DFT results

Fe₂SrP₄O₁₄ [P-1, #2] by r²SCAN => largest atomic spin magnetic moment 4.230 Bohr magnetons
CrTiN₂ [P-6m2, #187], at 4 GPa by LDA (remark: doubtful: differences from other cells or methods may come from unequal k-meshes, smearings or other settings) => largest atomic spin magnetic moment 0.420 Bohr magnetons
Mn₂La₂O₃Se₂ [I4/mmm, #139] by GGA-PBEsol => largest atomic spin magnetic moment 3.587 Bohr magnetons; vs measured: ordered moment = 4.15 μB (for Mn, at 6 K, by neutron powder diffraction)
In₄GdNa₇ [C222₁, #20] by PBE+U => largest atomic spin magnetic moment 7.130 Bohr magnetons
FeAlP₂S₆, two-dimensional crystal, -2.4% uniaxial strain along a shortest lattice vector by GGA-PBEsol => largest atomic spin magnetic moment 2.639 Bohr magnetons, elastic strain energy 4.473 meV/atom, 2D uniaxial stress σ (positive in tension) -1.954 N/m
Ag2VF6 [P-3m1] by PBE+D3(BJ) => largest atomic spin magnetic moment 0.953 Bohr magnetons
AgCuCoSn [F-43m], at 10 GPa by r²SCAN (remark: doubtful) => largest atomic spin magnetic moment 1.510 Bohr magnetons
LiMn5O7F [R3m] by r²SCAN => largest atomic spin magnetic moment 4.400 Bohr magnetons
V₃HfBa₄O₁₂ [Cmmm, #65] by r²SCAN => largest atomic spin magnetic moment 1.380 Bohr magnetons
VSe [Cmcm, #63], +0.75% shear strain between [010] and [001] by GGA-PBEsol => largest atomic spin magnetic moment 2.002 Bohr magnetons, elastic strain energy 0.329 meV/atom, shearing stress 0.849 GPa
CrCuO₂ [C2/m, #12], -0.5% biaxial strain in the (001) plane by GGA-PBEsol => largest atomic spin magnetic moment 2.646 Bohr magnetons, elastic strain energy 0.383 meV/atom, mean in-plane stress σ∥ (positive = tensile) -0.982 GPa; vs measured: unstrained CrCuO2 (R-3m): ordered moment = 2.8 μB (single crystal, for Cr, 5 K, neutron diffraction)
LiMnNbO4 [P4322] by PBE0 => largest atomic spin magnetic moment 4.558 Bohr magnetons
V₂LuSr₂O₇ [I4mm, #107] by r²SCAN => largest atomic spin magnetic moment 1.660 Bohr magnetons
FeCr₃Ag₄O₈ [R-3m, #166] by PBE+U => largest atomic spin magnetic moment 4.250 Bohr magnetons
Mn₂SeSO₈ [Amm2, #38], spins ferromagnetic by GGA-PBE => largest atomic spin magnetic moment 4.510 Bohr magnetons
VOCl [Pmmn, #59], +2.25% biaxial strain in the (001) plane by r²SCAN+rVV10 => largest atomic spin magnetic moment 1.542 Bohr magnetons, elastic strain energy 9.931 meV/atom, mean in-plane stress σ∥ (positive = tensile) 4.283 GPa; vs measured: unstrained VOCl (orthorhombic, Pmmn): ordered moment = 1.48 μB (for V, 4 K)
Fe₂OF₃ [Cmcm, #63] by LDA+U (remark: not the ground state) => largest atomic spin magnetic moment 4.062 Bohr magnetons
Mn₃CoLiO₈ [R-3m, #166] by PBE+U => largest atomic spin magnetic moment 3.160 Bohr magnetons
Fe4C [Pm-3m], spins alternating (111) planes by LDA => largest atomic spin magnetic moment 2.477 Bohr magnetons, relative energy vs. the run started from ferromagnetic order 47.63 meV per Fe atom
MnMgSe₂ [Cm, #8], on the lattice of MgMnS2 by SCAN => largest atomic spin magnetic moment 4.345 Bohr magnetons
NiScNa₂F₇ [Imma, #74] by PBE+U => largest atomic spin magnetic moment 1.840 Bohr magnetons
BaCr2B2O7 [C2] by r²SCAN => largest atomic spin magnetic moment 2.730 Bohr magnetons
Ru2FePb [Fm-3m] by GGA-PBEsol => largest atomic spin magnetic moment 3.138 Bohr magnetons, polycrystalline Poisson's ratio ν (Hill average) 0.339, longitudinal sound speed in the polycrystalline material 4.929 km/s, polycrystalline shear wave velocity 2.432 km/s, θD from elastic constants 328.1 K
VCr₃Li₃O₈ [C2/m, #12] by r²SCAN => largest atomic spin magnetic moment 2.840 Bohr magnetons